Simulation summary

MACE-MPA-0 (machine-learned potential) gives Na4MgAu (I422) (-1.5% biaxial strain in the (110) plane) a volume of 28.4 Å3/atom.
GFN1-xTB (tight binding) gives Ga4Al2NAs5 (P3m1) a lowest zone-centre optic mode frequency (negative when imaginary) of 28.47 cm^-1.
PBE0@PBE gives thortveitite-type indium pyrosilicate (lattice parameters set to In2Ge2O7 values) a theoretical smallest direct gap of 4.397 eV.
GGA-PBEsol gives BaO6SnTi2 (P4/mmm) (remark: without LO-TO splitting) a highest-frequency Γ mode without LO–TO splitting of 701 cm^-1.
GGA-PBEsol gives TiIrSi (Pnma) a density of electronic states g(E) within roughly 0.4 eV on either side of the Fermi level of 0.641 states/eV per atom.
rev-vdW-DF2 predicts that C8Hf3Ta5 (R-3m) (lattice parameters set to Ta5Nb3C8 values) has a theoretical electronic band gap of 0.00 eV.
GGA-PBE gives Ti3CoB8 (P6/mmm) a net spin moment of 0.00 μ_B/atom.
GGA-PBE predicts that CsF3Tl (Fm-3m) has a calculated density of 5.677 g/cm3, a mean nearest-neighbour (NN) spacing of 2.499 Å, an a-axis length of 9.735 Å and a mean first-shell distance at the F site of 2.204 Å. Experimentally, it has a = 9.545 Å (synchrotron powder XRD).
GGA-PBEsol predicts that GaInO6Y2 (P-6m2) (+2% equibiaxial strain in (0001)) has an electron effective mass m* of 0.37 m_0.
GGA-PBEsol predicts that PbSnNb2O6 (P4/mmm) (+0.8% biaxial strain in the (100) plane) has a unit-cell parameter c of 8.115 Å, a calculated density of 7.631 g/cm3, a mean nearest-neighbour (NN) spacing of 2.185 Å, a distance from tin to the closest atom in its first coordination shell of 2.849 Å, a maximum first-shell bond length around tin of 2.868 Å and a lattice strain Δd/d_0 of the (100) planes of -0.508 %.
GGA-PBE predicts that C2Ge2Si3Zr (Amm2) has a density of electronic states g(E) within roughly 0.2 eV on either side of the Fermi level of 0.244 states/eV per atom.
GGA-PBEsol predicts that Al7GaN8 (Pmm2) has a volume of 10.6 Å3/atom.